First-principles data

tetragonal KBaInP2 [No. 115]; PET-OMAD-S (machine-learned potential); ΔHf -0.30 eV/atom
orthorhombic ZrNbTi2Si4 [No. 25]; revTPSS (remark: doubtful: it includes the strain energy of another functional's geometry); ΔHf -0.58 eV/atom
monoclinic IrV3O8 [No. 12]; DFT-PBEsol; ΔHf -2.05 eV/atom
Ag2MgGeS4 [Aem2]; DFT-PBEsol; ΔHf -0.54 eV/atom
SrPbO3 [P3m1]; MACE-MPA-0 (machine-learned potential); ΔHf -1.69 eV/atom; vs experiment: SrPbO3 (Pnma): formation enthalpy = -949.4 kJ/mol (powder, 298.15 K, isoperibol solution calorimetry in 6M HCl)
trigonal Al4TaC4 [No. 164]; LAK (remark: doubtful: it includes the strain energy of another functional's geometry); ΔHf -0.29 eV/atom
rhombohedral Hf3Si3N8 [No. 146]; BLYP (remark: doubtful: it includes the strain energy of another functional's geometry); ΔHf -1.26 eV/atom
monoclinic Hf3Co4Ni2Si6 [No. 12]; DFT-PBEsol; ΔHf -0.83 eV/atom